Compound & Case & Theory & Remark & Result & experimental value \\
\hline
γ-TeO$_2$ & gallium substituting for tellurium, site fraction 1/8 & HSEsol & - & theoretical widest gap near the Fermi level 1.841 eV; theoretical gap between filled and empty levels 0.990 eV; net spin moment of the cell 1 μB; largest spin moment on one atom 0.168 μB & undoped TeO2 (P41212): band gap 3.58 eV (powder, 295 K, diffuse reflectance) \\
moganite (SiO$_2$) & hydrogen substituting for oxygen (site 1 of 3), site fraction 1/24 & DD-RSH-CAM & doubtful & theoretical widest gap near the Fermi level 5.342 eV & undoped SiO2 (phase not stated): band gap 8.6 eV \\